Calculated properties

C6H6N2O4S (Cc, no. 9) by HSE06+D3 → lattice constant a 7.350 Å, lattice constant b 14.45 Å, lattice constant c 7.268 Å, density 1.743 g/cm³, mean distance to the nearest neighbour 1.179 Å, β of the conventional cell 93.51 °
Pb2ZnFeO6 (R3, no. 146), -1.5% uniaxial strain along [0001] by r²SCAN → net magnetic moment 0.41 μB per atom
SnHf3S7Se (P3m1, no. 156) by PET-OMat-S+D3(BJ) (machine-learned potential) → bulk modulus 41 GPa
Au6PdTi (C2/m, no. 12) by PBEsol → density of states within about 0.2 eV of the Fermi level 0.596 states/eV per atom
Ag2SrSe2 (C2/c, no. 15) by DD-r2SCANH → calculated band gap 1.57 eV
Ga3Al5P6Sb2 (Cm, no. 8) by PBEsol → volume 22.3 Å³ per atom
Al5IrTa2 (C2/m, no. 12) by PBEsol → formation energy -0.26 eV per atom
Rh3YbB2 (P6/mmm, no. 191) by HSE06 (remark: 4f levels left out) → calculated band gap 0.00 eV
SnSe (P21/m), -1% uniaxial strain along [100] by HISS+SOC → calculated smallest direct gap 1.102 eV [lab value: unstrained SnSe (orthorhombic layered Pmcn, Pnma): smallest direct gap 1.05 eV (300 K, polarised white-light reflection/transmission)]
K2InH5 (P4/mmm) by PBEsol → lowest optical phonon at the zone centre (negative if imaginary) 69.82 cm⁻¹
CoFeAs (F-43m) by r²SCAN (remark: doubtful) → net magnetic moment 0.43 μB per atom
CrRu3 (Pm-3m), +0.8% uniaxial strain along [001] by BEEF-vdW → density of states within about 0.2 eV of the Fermi level 1.159 states/eV per atom, mean Fermi velocity 4.173 10⁵ m/s, energy relative to the unstrained cell 0.737 meV/atom, uniaxial stress, positive in tension 2.095 GPa
Au2CaSrF8 (I422, no. 97) by PBEsol → formation energy -2.31 eV per atom
Co2Nb2SiGe (P-4m2, no. 115) by MS-PBEl → mean electron effective mass 0.24 electron masses
Ge2Ga2S5 (P-3m1, no. 164) by TM → calculated band gap 0.00 eV
InZr3N2 (P63/mmc, no. 194) by PBEsol → density of states within about 0.4 eV of the Fermi level 0.481 states/eV per atom